Crystal  Space group  System  Functional  Remark  Result  experiment
CdI2-type silicon(IV) sulfide  -  under 8 GPa  r2SCAN-L  -  calculated minimum direct band gap 2.288 eV  -
C2H6N4Se2  P21/c  at 3 GPa  HSE06+D3  -  calculated minimum direct band gap 1.915 eV  -
Mg2Hg3Zn2Se7  R3m  -  HSE  -  calculated minimum direct band gap 0.909 eV  -
PbSnO2  Pmmn  -  r2SCAN+rVV10  doubtful: the gap is so narrow that the bands may be crossed or inverted  calculated minimum direct band gap 0.406 eV  -
Pb2CdS3  I4/mmm  -  HSE  -  calculated minimum direct band gap 1.518 eV  -
WAlO4  C2/m  biaxially strained by +2.4% in the (001) plane  v2-sregTM  -  calculated minimum direct band gap 1.282 eV  -
In3PAs2  Imm2  biaxially strained by -1.6% in the (001) plane  HSE  -  calculated minimum direct band gap 0.713 eV  unstrained In3PAs2 (alloy, F-43m): band gap = 0.7 eV (0 K, transmission edge and photoluminescence)
ilmenite-type MgSnO3  R-3  -  HSE06@PBE  -  calculated minimum direct band gap 4.658 eV  -
KIrS2  R-3m  -  evGW@r2SCAN  -  calculated minimum direct band gap 2.503 eV  -
Na2Li2CaBi2  R-3m  -  optB88-vdW  -  calculated minimum direct band gap 0.534 eV  -
Sn3Si3N8  Pm  -  r2SCANh  -  calculated minimum direct band gap 2.882 eV  -
rhombohedral perovskite lanthanum aluminium oxide  -  +2% biaxial strain in (10-10), no Poisson relaxation  HSE  -  calculated minimum direct band gap 5.476 eV; strain energy E_s 10.58 meV atom⁻¹; average in-plane stress (tensile positive) 8.310 GPa  unstrained LaAlO3 (R-3c): band gap = 5.6 eV (single crystal, optical measurement)